DFT results

ordered PdTe₁.₇₅Se₀.₂₅ (R3) was studied in MACE-MPA-0 (machine-learned potential), where its mean atomic volume equals 24.5 Å^3/atom. CoNiGe₂ (010) (Pmn2₁) (thickness t = 10.7 Å) was studied in r2SCAN, where its work function equals 4.76 eV. Cu₂InScO₄ (112̄0) (P3̄m1) (thickness t = 6.6 Å) was studied in MACE-MPA-0 (machine-learned potential), where its γ_surf equals 0.86 J m⁻². Within PBEsol, NaMnP (100) (P4/nmm) (thickness t = 11.1 Å) is found to have a theoretical E_gap of 0.00 eV. Within PBEsol, In_Ge (site 2 of 2) in ST12 Ge (site fraction 1/24) is found to have a theoretical energy gap between occupied and unoccupied states of 0.000 eV. Within SCAN, Cs₃HF₂ (Immm) (remark: doubtful: it includes the strain energy of another functional's geometry) is found to have a heat of formation of -2.01 eV per atom. ordered Hf₀.₅Zr₀.₅GeO₄ (Cm) was studied in PBEsol (remark: doubtful), where its hole conductivity effective mass (directional harmonic mean) equals 2.385 m0. Within HSE06@PBE, baddeleyite-type TaNO (010) (thickness t = 10.1 Å) is found to have a theoretical E_gap of 1.75 eV. In experiments on bulk TaNO (P21/c), the band gap is 2.25 eV (powder, optical). Within PBEsol, ZrTi₂N₃ (001) (Immm) (thickness t = 9.3 Å) is found to have a theoretical E_gap of 0.00 eV. ordered Mg₀.₅Zn₀.₅S₀.₇₅Se₀.₂₅ (112̄0) (P3m1) (thickness t = 5.9 Å) was studied in WC, where its valence band maximum below the vacuum level equals 5.91 eV. Within PBEsol, Cd₂Mn₃Te₅ (112̄0) (R3m) (thickness t = 4.5 Å) (remark: not the ground state) is found to have a valence band maximum below the vacuum level of 4.60 eV. MgScB4 (Immm) was studied in PBE, where its mean atomic volume equals 9.9 Å^3/atom.